According to DFT-PBEsol, GaAl<sub>2</sub>PAs<sub>2</sub> (space group #8) has a mean atomic volume of 22.0 A^3/atom.
At the PBE+D3(BJ) level, 1T-titanium diselenide (under 0.5 GPa) shows a mean atomic volume of 20.3 A^3/atom. When TiSe2 (P-3m1) at ambient pressure is measured, the volume is 21.60 Å³/atom (diffraction).
According to DFT-r2SCAN, Cd<sub>5</sub>ZnO<sub>6</sub> (space group #164) (under 5 GPa) has a mean atomic volume of 12.2 A^3/atom.
According to MACE-MPA-0 (machine-learned potential), LaRu<sub>3</sub>As<sub>2</sub> (space group #191) has a mean atomic volume of 17.8 A^3/atom.
At the DFT-PBEsol level, YScAlN3 (space group C2/m) shows a mean atomic volume of 11.4 A^3/atom.
According to DFT-PBE, wurtzite magnesium telluride (space group #186) ((0001) plane strained biaxially by -1.2%) has a mean atomic volume of 33.9 A^3/atom. Experimentally, unstrained MgTe (P63mc) has a volume of 33.00 Å³/atom (diffraction).
According to MACE-MPA-0 (machine-learned potential), SnSi<sub>4</sub>C (space group #156) ((0001) plane strained biaxially by +0.8%) (remark: doubtful: it relaxed to a cell whose proportions differ from the given one's by over 8%) has a mean atomic volume of 18.6 A^3/atom.
At the PET-OMat-S (machine-learned potential) level, Si<sub>2</sub>VMo<sub>2</sub>N<sub>5</sub> (space group #160) shows a mean atomic volume of 9.0 A^3/atom.
At the rev-vdW-DF2 level, Sn2SbS2Br3 (space group Cmc21) shows a mean atomic volume of 29.4 A^3/atom.
According to PET-MAD-S 1.6 (machine-learned potential), willemite-II Si3N4 (space group I-43d) (at 10 GPa) has a mean atomic volume of 9.2 A^3/atom. In the lab, Si3N4 (P63/m) at ambient pressure shows a volume of 10.39 Å³/atom (150 K, diffraction).
At the DFT-r2SCAN level, Pd<sub>5</sub>IrGeSi<sub>2</sub> (space group #38) shows a mean atomic volume of 14.7 A^3/atom.
At the PBE+D3(BJ) level, Ga<sub>4</sub>PN<sub>3</sub> (space group #215) (under 15 GPa) shows a mean atomic volume of 12.5 A^3/atom.
According to SevenNet-0 (machine-learned potential), MgCo6Ge6 (space group P6/mmm) (+1% biaxial strain in the (10-10) plane) has a mean atomic volume of 13.3 A^3/atom. Experimentally, unstrained MgCo6Ge6 (P6/mmm) has a volume of 13.27 Å³/atom (diffraction).
At the SCAN level, TaWCSi (space group #12) ((001) plane strained biaxially by +2.4%) shows a mean atomic volume of 13.3 A^3/atom.
At the SevenNet-l3i5 (machine-learned potential) level, ordered Sc<sub>0.5</sub>Ga<sub>0.5</sub>N (space group #166) (uniaxial [11-20] strain of +1.5%) shows a mean atomic volume of 10.8 A^3/atom.
According to DFT-PBE, ordered In<sub>0.5</sub>Ga<sub>0.5</sub>P<sub>0.5</sub>Sb<sub>0.5</sub> (space group #25) has a mean atomic volume of 28.1 A^3/atom.
At the DFT-PBEsol level, Ti<sub>2</sub>Ni (space group #140) shows a mean atomic volume of 14.3 A^3/atom. Experiment gives Ti2Ni (Fd-3m) a volume of 14.94 Å³/atom (diffraction).
According to DFT-PBE, ordered W<sub>0.125</sub>Mo<sub>0.875</sub>N (space group #156) has a mean atomic volume of 10.2 A^3/atom.
At the DFT-PBEsol level, YBaCuMnO<sub>5</sub> (space group #99) shows a mean atomic volume of 12.4 A^3/atom.
At the rVV10 level, W2SeTe3 (space group P3m1) shows a mean atomic volume of 25.2 A^3/atom.
At the PET-OMat-S (machine-learned potential) level, Sb<sub>4</sub>Bi<sub>3</sub>Cl<sub>3</sub> (space group #12) shows a mean atomic volume of 33.7 A^3/atom.
At the PBEsol+D3(BJ) level, carbon dioxide (CO<sub>2</sub>) (space group #227) shows a mean atomic volume of 10.5 A^3/atom. As measured, CO2 (Pa-3) has a volume of 14.82 Å³/atom (150 K, diffraction).
At the DFT-PBEsol level, CoPt2Ni (space group Pmmm) (-3% biaxial strain in the (001) plane) shows a mean atomic volume of 12.4 A^3/atom.
At the MACE-MPA-0+D3(BJ) (machine-learned potential) level, ordered Mg<sub>0.5</sub>Zn<sub>0.5</sub>O (space group #166) (R-3m-ordered, unlike-pair fraction 25%) shows a mean atomic volume of 9.7 A^3/atom.
According to DFT-PBEsol, TaNbC2 (space group P4/mmm) has a mean atomic volume of 11.0 A^3/atom.
At the DFT-r2SCAN level, MgHfInC (space group #187) shows a mean atomic volume of 17.9 A^3/atom.
According to rVV10, GeBi2Se2Te2 (space group R3m) has a mean atomic volume of 31.3 A^3/atom.
According to DFT-PBEsol, CsCNO (space group #62) has a mean atomic volume of 23.5 A^3/atom.
According to DFT-PBEsol, ordered ZnSe<sub>0.75</sub>S<sub>0.25</sub> (space group #215) has a mean atomic volume of 21.5 A^3/atom.
At the PET-OMat-S (machine-learned potential) level, lithium iron arsenate (LiFeAsO<sub>4</sub>) (space group #82) shows a mean atomic volume of 13.9 A^3/atom.
At the DFT-PBE level, ordered In<sub>0.5</sub>Ga<sub>0.5</sub>AlO<sub>3</sub> (space group #146) ((0001) plane strained biaxially by +1.6%) shows a mean atomic volume of 10.3 A^3/atom.
According to PET-OMAD-S (machine-learned potential), hexagonal lanthanum chloride (under 2 GPa) has a mean atomic volume of 25.6 A^3/atom.